First-principles data

1. In-Ga-Zn oxide (amorphous, 3:1:1 metal atomic ratio), Ga atom (bonded to 5 O; 2.34 Å from the defect) at an O vacancy holding two H (charge +2; as one H on metal and a hydroxyl; the missing O was bonded to 1 In and 3 Zn; nearest metals In at 2.0 Å, Zn at 2.1 Å, Zn at 2.3 Å, Zn at 2.8 Å and Zn at 3.1 Å): HSE06 on r2SCAN geometries (remark: such values missed their lab check; a learned potential made the glass) quadrupole coupling C_Q of ⁷¹Ga 13.7 MHz
2. O⁺ fragment ion production via e⁻ + WO2(NH2) → WO(NH2) + O⁺ + 2e⁻ in the gas phase: r2SCAN-D4//ωB97X-D3(BJ) (remark: not checked against measurements) thermochemical threshold energy at 0 K 21.38 eV
3. full-Heusler ScPd2Sn: r2SCAN meta-GGA lattice constant a 6.540 Å; vs measured: a = 6.509 Å (powder X-ray diffraction)
4. Zr5Sn3C (space group P63/mcm), r2SCAN structure: GGA-PBEsol ballistic conductance per area (across the (0001) plane) 0.507 ×10¹⁵ S/m², ballistic conductance per area (across the (10-10) plane) 0.262 ×10¹⁵ S/m², ballistic conductance per area (across the (11-20) plane) 0.266 ×10¹⁵ S/m², ballistic conductance per area (across the (10-11) plane) 0.442 ×10¹⁵ S/m²
5. N-for-O substitution in amorphous In-Zn oxide with 1 In to every 1 Zn, on the oxygen site formerly bound to zinc at 1.95 and 2.08 Å and to indium at 2.07 and 2.14 Å: DD-PBE0 (remark: a learned potential made the glass; not checked against measurements, and a related check on crystals missed; one site in one model) reaction energy of filling the O vacancy (negative if favourable) (from ½N2, charge 0 when empty and -1 when filled, Fermi level at the conduction band minimum) 0.46 eV, reaction energy of filling the O vacancy (negative if favourable) (from ½N2, charge +2 when empty and -1 when filled, Fermi level at the conduction band minimum) -0.26 eV
6. one Ru atom on free-standing monolayer 1H-MoS2 with O substituting both S atoms of one column: RPBE on r2SCAN+rVV10 geometries (remark: the same calculation in r2SCAN+rVV10 missed its lab check; a site away from the opening is lower) binding energy (at its deepest site, against the free atom, positive if bound) 1.81 eV, energy relative to an adatom on the pristine sheet (at its deepest site) 0.45 eV
7. a-Al2O3 with an OH site density of 7.2 sites/nm², inhibitor layer of iodoethane (bound by EtI + H* → C2H5* + HI), slab cell with a surface area of 1.11 nm²: r2SCAN+rVV10 (remark: this method missed its lab check on layers' densities and losses; one patch of a glass that a learned potential made; the full layer is unfavourable at 200 °C and 100 Pa; the slab has a lower form) reaction energy per added molecule (from 3.6 to 4.5 per nm²) 0.55 eV, reaction energy per added molecule (from 4.5 to 5.4 per nm²) 0.91 eV
8. N–Ir pair (neutral atoms, isolated), lowest state found, referenced to the free atoms: scalar-relativistic Hartree-Fock (remark: not checked against measurements) interaction energy (0.5 Å apart) 814.2 eV, interaction energy (0.6 Å apart) 448.3 eV, interaction energy (0.7 Å apart) 248.4 eV
9. InGaZnO4 in a low-density amorphous state at 5.53 g/cm³, O atom (neighbours Ga at 1.85 Å (which has 4 O), Zn at 1.90 Å (5 O), Zn at 1.92 Å (3 O); 2.61 Å from the defect) at an O vacancy holding two H (charge +1; as two H on metals; the missing O was bonded to 1 Ga and 2 Zn; nearest metals Zn at 1.8 Å, Ga at 2.2 Å, Zn at 2.5 Å, Zn at 3.3 Å and Ga at 3.7 Å): r2SCAN meta-GGA (remark: a learned potential made the glass; the structure isn't a minimum in HSE06; this form is never the stable one in HSE06) isotropic ¹⁷O hyperfine coupling -22.4 MHz, principal ¹⁷O hyperfine value (smallest in size) 0.9 MHz, principal ¹⁷O hyperfine value (middle in size) 1.0 MHz, principal ¹⁷O hyperfine value (largest in size) -69.3 MHz
10. Ti(0001) at a terrace loading of 0.8 F/nm², etch step *Ti + *F → TiF(g) (the Ti is an adatom, and takes F from the terrace), A = 1.19 nm² per surface cell: rev-vdW-DF2//r2SCAN+rVV10 (remark: not checked against measurements; a higher saddle may lie on the way; its electronic state is in doubt; r2SCAN+rVV10's magnetism here may be an artefact) activation barrier 0.47 eV, reverse barrier (from the adsorbed products) 0.18 eV
11. diamond cubic Si (space group Fd-3m), N on Si's site next to N on Si's site, in its lowest form at each charge: DD-r2SCAN lowest principal value of the elastic dipole (positive if it expands the crystal) (charge 0) -35.5 eV, middle principal value of the elastic dipole (positive if it expands the crystal) (charge 0) -35.5 eV, highest principal value of the elastic dipole (positive if it expands the crystal) (charge 0) -2.5 eV
12. Zn(C2H5)2_ads + MoO2Br2_ads → Zn(C2H5)2Br_ads + MoO2Br_ads over Mo(110): r2SCAN+rVV10//rev-vdW-DF2 (remark: the same calculation in rev-vdW-DF2 missed its lab check; no saddle, and the path may rise further; a reactant or product has no intact minimum) energy of the proposed path's top above the separately adsorbed reactants 0.77 eV
13. gas-phase dissociation SnH3(NMe2) → SnH2(NMe2) + H: r2SCAN-D4//ωB97X-D3(BJ) (remark: not checked against measurements) bond dissociation energy at 0 K 2.79 eV
14. amorphous Si3N4 with 4.3 NH2 and 4.3 NH per nm², reaction Ta(NtBu)(NMe2)3 → TaC10H27N4* (in which the surface's N-Si bond parts; Ta(NtBu)(NMe2)3 = (tert-butylimido)tris(dimethylamido)tantalum), 1.16 nm² cell, gas at 10 Pa: transition-state theory on rev-vdW-DF2//r2SCAN+rVV10 (remark: this method missed its lab check on sticking probabilities; crowded by its periodic images; its edge-sharing tetrahedra may be unusually reactive; one patch of a glass that a learned potential made; the slab has a lower form; with estimated vibrations) log10 of the rate constant of the reaction from the adsorbed state in s⁻¹ (250 °C) -0.5
15. the reaction NH* → H* + N* on Ni(111): rev-vdW-DF2 N-H distance in the transition state (breaking bond) 1.39 Å, magnitude of the transition state's imaginary frequency (rigid slab) 1145 cm-1, net Bader charge on the adsorbate in the transition state -0.71 e, zero-point correction to the forward barrier -0.21 eV
16. SiO2 (amorphous, 4.1 surface OH per nm²), C atom (in C6H15O3Si; bonded to 3 H and C; one of 3 alike) of the adsorbed product of the step O-H* + Si(OEt)4 → O-Si(OEt)3* + EtOH, adsorption density 0.69 nm⁻²: HSE06 ΔSCF on r2SCAN+rVV10 geometries (remark: not checked against measurements; one small patch, and a learned potential made the glass; the surface is metastable, as it has a lower form; the product may have lower forms) core-level C 1s binding-energy shift (relative to C bonded to 3 H and C in gaseous Si(OEt)4) -0.12 eV